Formula & Space group & Case & Functional & Mean atomic volume [Å³/atom] & lab value \\
\hline
HfZrTaNbSe8 & P2/m & 1 + 1 superlattice & r2SCAN+D3(BJ) & 23.4 & - \\
Ti$_2$Hf$_2$CN & I-4m2 & m/n superlattice, m = 1, n = 1 & AM05 & 14.2 & - \\
MnPb$_2$Se$_2$Te & P3m1 & - & PET-OMat-S (machine-learned potential) & 28.2 & - \\
GaAlAs$_2$ & P3m1 & m/n superlattice, m = 2, n = 2 & GGA-PBEsol & 23.0 & - \\
InAlSc$_2$N$_4$ & Pmma & m/n superlattice, m = 2, n = 2 & GGA-PBEsol & 11.0 & - \\
wurtzite gallium arsenide & - & - & GGA-PBEsol & 22.7 & GaAs (F-43m): volume 22.59 Å³/atom (diffraction) \\
VNbTa$_4$N$_6$ & P-6 & m/n superlattice, m = 1, n = 1 & SevenNet-0 (machine-learned potential) & 11.4 & - \\
cesium selenide & Fm-3m & - & PET-OMat-S (machine-learned potential) & 51.5 & - \\
CdZnTe$_2$ & P3m1 & m/n superlattice, m = 2, n = 2 & MACE-MPA-0 (machine-learned potential) & 33.2 & - \\
Hf3ZrSiCN2 & Pm & 1 + 1 superlattice & PET-MAD-S 1.6 (machine-learned potential) & 13.8 & - \\
ZnGeAsP & I2$_1$2$_1$2$_1$ & m/n superlattice, m = 1, n = 1 & GGA-PBEsol & 21.0 & - \\
Hg$_2$PbCdSe$_4$ & P3m1 & m/n superlattice, m = 1, n = 1 & GGA-PBEsol & 31.0 & - \\